## tetragonal Fe4CoNi3 in P4mm
MEAM (force field) results
remark: without LO-TO splitting
highest Γ-point phonon frequency: 288 cm-1

## monoclinic C6N6O3 in P21/c, at 4 GPa
HSE06+D3(BJ) results
remark: without LO-TO splitting
highest Γ-point phonon frequency: 2410 cm-1

## C10H14FeN4O12 in P-1, at 8 GPa
r2SCAN+rVV10 results
remark: without LO-TO splitting
highest Γ-point phonon frequency: 3563 cm-1

## tetragonal SnTiO3 in P4mm
AM05 results
remark: without LO-TO splitting
highest Γ-point phonon frequency: 768 cm-1
observed: SnTiO3 (R-3): highest zone-centre phonon = 706 cm⁻¹ (powder, 300 K, Raman)

## Ti2Mo2N3 in I4/mmm
PET-OMat-S (machine-learned potential) results
remark: without LO-TO splitting
highest Γ-point phonon frequency: 643 cm-1

## tetragonal YFeIrSi2 in I-4m2
HSE06 results
remark: without LO-TO splitting
highest Γ-point phonon frequency: 441 cm-1

## monoclinic Sc2Au2Cd3 in C2/m
PET-MAD-S 1.6 (machine-learned potential) results
remark: without LO-TO splitting
highest Γ-point phonon frequency: 226 cm-1

## orthorhombic NbNi5Pd3 in Imm2
MACE-MPA-0 (machine-learned potential) results
remark: without LO-TO splitting
highest Γ-point phonon frequency: 229 cm-1

## MnCo3Pt2Ni2 in P-4m2
PBEsol results
remark: without LO-TO splitting
highest Γ-point phonon frequency: 251 cm-1

## orthorhombic AlSb in Cmcm
PBEsol results
remark: without LO-TO splitting
highest Γ-point phonon frequency: 254 cm-1
observed: AlSb (F-43m): highest zone-centre phonon = 319 cm⁻¹ (infrared reststrahlen reflectivity)

## tetragonal YInCu2O2Se2 in P4mm
MACE-MPA-0 (machine-learned potential) results
remark: without LO-TO splitting
highest Γ-point phonon frequency: 472 cm-1

## IrCo2CuAl4 in R-3m
MACE-MPA-0 (machine-learned potential) results
remark: without LO-TO splitting
highest Γ-point phonon frequency: 333 cm-1

## trigonal Ga2SbPAs2 in P3m1
MACE-MPA-0 (machine-learned potential) results
remark: without LO-TO splitting
highest Γ-point phonon frequency: 350 cm-1

## orthorhombic Fe2Mn in Immm
MACE-MPA-0 (machine-learned potential) results
remark: not the ground state; without LO-TO splitting
highest Γ-point phonon frequency: 197 cm-1

## TaSSe, isolated sheet, +3% uniaxial strain along a shortest lattice vector, other dimensions held
PET-OMat-S (machine-learned potential) results
remark: without LO-TO splitting
highest Γ-point phonon frequency: 349 cm-1

## cubic Cs2HgF6 in Fm-3m
PET-MAD-S 1.6 (machine-learned potential) results
remark: without LO-TO splitting
highest Γ-point phonon frequency: 456 cm-1